Computed values

According to DSH, C7H4NiO2S7 (C2/c) has a theoretical energy gap of 1.17 eV.

At the HSE12s level, ordered SnS<sub>0.25</sub>Se<sub>0.75</sub> (C2/m) (-1.6% uniaxial strain parallel to [001]) shows a theoretical energy gap of 0.00 eV. Experimentally, unstrained SnS0.25Se0.75 (alloy, Pnma) has a band gap of 0.94 eV (300 K).

At the r2SCAN+rVV10 level, Sr2ZrSnO6 (Pmm2) shows a theoretical energy gap of 4.46 eV.

According to PBEsol, ZrAu7 (Fm-3m) has a theoretical energy gap of 0.00 eV.

According to HSE06, RbMgCuTe<sub>2</sub> (I-4m2) (+3% uniaxial strain parallel to [110]) has a theoretical energy gap of 2.57 eV.

At the rev-vdW-DF2 level, AlBNP (C2/m) (at 5 GPa) shows a theoretical energy gap of 1.32 eV.

At the r2SCAN level, AuGa2PSe2 (I-4m2) (on the lattice of AgGa2PSe2) (remark: doubtful: the gap is so narrow that the bands may be crossed or inverted) shows a theoretical energy gap of 0.02 eV.

According to B1WC, ReTe2Cl12 (P-1) (-1.2% uniaxial strain along [001]) has a theoretical energy gap of 2.10 eV.

According to GW (G0W0 from HSE06), NaGaCl<sub>3</sub>Br (Cm) (-3.6% uniaxial strain parallel to [010]) has a theoretical energy gap of 7.19 eV.

According to HSE06, Al<sub>3</sub>BN<sub>2</sub>P<sub>2</sub> (P3m1) has a theoretical energy gap of 0.00 eV.

At the HSE06+D3 level, C<sub>7</sub>H<sub>9</sub>N (C2/c) shows a theoretical energy gap of 4.88 eV.

According to r2SCAN-L, Au<sub>3</sub>AgIn<sub>3</sub>Sb<sub>2</sub> (F222) has a theoretical energy gap of 0.00 eV.

According to AM05+SOC, ThBi (R-3m) (+2% uniaxial strain parallel to [0001]) has a theoretical energy gap of 0.00 eV.

At the AM05 level, ordered Rb<sub>1.5</sub>K<sub>0.5</sub>CuAs (Pm) shows a theoretical energy gap of 0.95 eV.

According to rev-vdW-DF2, Sn2PSe2 (R-3m) (+1.6% uniaxial strain along [11-20], other dimensions held) has a theoretical energy gap of 0.00 eV.

According to r2SCAN, AcAuTeO<sub>6</sub> (P312) (remark: doubtful: a missing or small moment may come from starting with too little spin, or none) has a theoretical energy gap of 0.00 eV.

At the PBEsol level, Cs2SCl2Br4 (I4/mmm) (on the lattice of Cs2SeCl2Br4) shows a theoretical energy gap of 1.55 eV.

At the HSE06 level, NaAgIn<sub>2</sub>Se<sub>4</sub> (C2) shows a theoretical energy gap of 1.61 eV.

According to RS-DDH, thoreaulite (Ta<sub>2</sub>SnO<sub>6</sub>) (at 5 GPa) has a theoretical energy gap of 3.27 eV.

According to DD-r2SCANH, C<sub>10</sub>H<sub>18</sub> (P2<sub>1</sub>/c) (at 2 GPa) has a theoretical energy gap of 9.59 eV.

At the optB88-vdW level, bromoform (CHBr<sub>3</sub>) (P6<sub>3</sub>) (at 3 GPa) shows a theoretical energy gap of 3.50 eV.

According to M08-SO, B3 BeTe (+1.2% uniaxial strain parallel to [110]) has a theoretical energy gap of 4.21 eV. Experiment gives unstrained BeTe (F-43m) a band gap of 2.8 eV (indirect).

According to DD-RSH-CAM, LaYAl<sub>2</sub>O<sub>6</sub> (P4/mmm) has a theoretical energy gap of 5.62 eV.

According to HSE06, BaVSbO6 (P312) has a theoretical energy gap of 3.05 eV.